Calculated properties

DFT (PBE) gives Au4In7Bi (Amm2) (+0.8% biaxial strain in the (100) plane) an electronic DOS in a window of about ±0.4 eV centered on the Fermi energy of 0.356 states/eV per atom and an average in-plane stress (tensile positive) of 0.708 GPa.
optB88-vdW predicts that MoSSe7W3 (#156) (biaxial ε∥ = +1%, (0001) plane) has an electron effective mass m* of 0.48 m_e.
DFT-LDA gives As3Mn4Na4P (#99) (+1.6% biaxial strain in (100), no Poisson relaxation) a computed smallest direct gap of 0.365 eV.
DFT (PBEsol) predicts that μ-Co6Nb7 (biaxial ε∥ = -1%, (0001) plane) has a volume per atom of 14 Å³/atom.
PBE+U gives KMnVF6 (Imma) a lattice constant a of 7.432 Å, a cell length b of 7.682 Å and a c of 10.74 Å.
HSE06@PBE gives InGa2AlO6 (indium gallium aluminum oxide) (#146) (under uniaxial strain of -0.75% in the [1-100] direction) a computed VBM–CBM gap of 4.6 eV.
MS2 predicts that β-Ga2O3 (#12) (remark: doubtful: it includes the strain energy of another functional's geometry) has a ΔEf of -1.8 eV/atom. Measurements on it find a formation enthalpy of -1083.5 kJ/mol (298 K).
DFT (PBE) gives L12 FeNi3 a crystal density of 8.662 g/cm³, a mean distance to the closest neighbouring atom of 2.505 Å, a lattice constant a of 3.543 Å and an average distance from the Fe site to its 12 nearest neighbors of 2.505 Å. In the lab, it shows a = 3.54 Å (L1_2).
MACE-MPA-0 (machine-learned potential) gives LiYCu4 intermetallic (#216) (under uniaxial strain of -1.5% in the [110] direction) a ΔE vs. the undeformed cell of 0.965 meV per atom and a σ (uniaxial, tension positive) of -1.346 GPa.
r²SCAN+rVV10 gives RhCu intermetallic (#187) an electronic density of states at the Fermi level N(EF) of 0.970 states/eV per atom, an average band velocity magnitude at EF of 3.786 10⁵ m/s and a maximum spin magnetic moment on a single atom of 0.527 μB.
revPBE+D3(BJ) gives ordered CdS0.5Se0.5 (#8) (ordered, space group Cm, 50% unlike pairs) a ΔEf of -0.6 eV/atom.
DFT (PBEsol) predicts that CuFe5Se6 (copper iron selenide) (#164) has a computed VBM–CBM gap of 0.0 eV.
GFN1-xTB (tight binding) gives 4H-CSi (biaxial ε∥ = -1.2%, (0001) plane) an electron effective mass m* of 0.53 m_e. Experiment gives unstrained CSi (4H, P63mc) an electron mass of 0.36 m_e (conductivity).
DFT (PBEsol) gives ordered Ge0.125Si0.875 (#38) (+1% [001] uniaxial strain, lateral dimensions fixed) a ΔE vs. the undeformed cell of 0.943 meV per atom and a σ (uniaxial, tension positive) of 1.497 GPa.
DFT (PBE) gives Cr4GaAlC2 (chromium gallium aluminum carbide) (#187) (remark: doubtful: it includes the strain energy of another functional's geometry) a ΔEf of -0.2 eV/atom.
HSEsol gives a sheet of NiIBr (+4% biaxial strain in its plane) a maximum spin magnetic moment on a single atom of 1.515 μB.
DFT (PBE) gives La5Mn3In2 (I213) a lattice constant a of 10.35 Å.
r2SCAN meta-GGA predicts that α-NiS (P63/mmc) (started as P63mc) has a volume per atom of 13 Å³/atom. Measurements on NiS (P63/mmc) find a volume of 13.71 Å³/atom (300 K, diffraction).
DFT-LDA predicts that Ti3VO8 (titanium vanadium oxide) (#115) (under uniaxial strain of +3% in the [001] direction) has a computed VBM–CBM gap of 0.0 eV.
r2SCAN meta-GGA gives rock-salt AsLa (#225) (biaxial ε∥ = -3.6%, (001) plane) a ΔE vs. the undeformed cell of 49.10 meV per atom and an average in-plane stress (tensile positive) of -7.958 GPa.
HSE06@PBE predicts that RbAlO2 (Fd-3m) has a computed VBM–CBM gap of 5.1 eV.
DFT (PBEsol) predicts that BaS2 (barium sulfide) (#15) (biaxial ε∥ = +2%, (001) plane) has a static dielectric constant ε0 of 10.
LAK gives LiBiV4O12 (lithium bismuth vanadium oxide) (#2) (at p = 2.5 GPa) a volume per atom of 12 Å³/atom.
DFT (PBEsol) gives ZrTiO4 (P2/c) (-1% biaxial strain in the (010) plane) a volume per atom of 13 Å³/atom.
DFT (PBE) predicts that Be5ZnO6 (Cm) has a computed smallest direct gap of 4.051 eV.
DFT (PBEsol) gives a sheet of FeGaO2Cl2 (remark: not the ground state) a computed VBM–CBM gap of 0.0 eV.
r2SCAN meta-GGA gives CdZnTe2 (P3m1) a volume per atom of 32 Å³/atom.
DFT (PBEsol) predicts that LaNbO4 (I41/a) (+1% biaxial strain in the (001) plane) has a computed VBM–CBM gap of 4.0 eV. Experimentally, unstrained LaNbO4 (monoclinic fergusonite, C2/c) has a band gap of 4.35 eV (powder, UV-vis diffuse reflectance).
SevenNet-l3i5 (machine-learned potential) predicts that AlHf2KOS5 (#38) has a volume per atom of 23 Å³/atom.
PET-OMAD-S (machine-learned potential) predicts that 15R-ZnS (R3m) has a volume per atom of 19 Å³/atom. Measurements on ZnS (R3m) find a volume of 19.85 Å³/atom (15-layer polytype, diffraction).
DFT-LDA gives YScGa4N6 (yttrium scandium gallium nitride) (#8) (biaxial ε∥ = +0.8%, (100) plane) a reciprocal of the direction-averaged inverse hole effective mass of 1.378 m_e.
PET-MAD-S 1.6 (machine-learned potential) gives CsAuAgCl3 (cesium gold silver chloride) (#40) a lowest optical-branch frequency at the BZ center (negative for an imaginary mode) of -26.12 1/cm.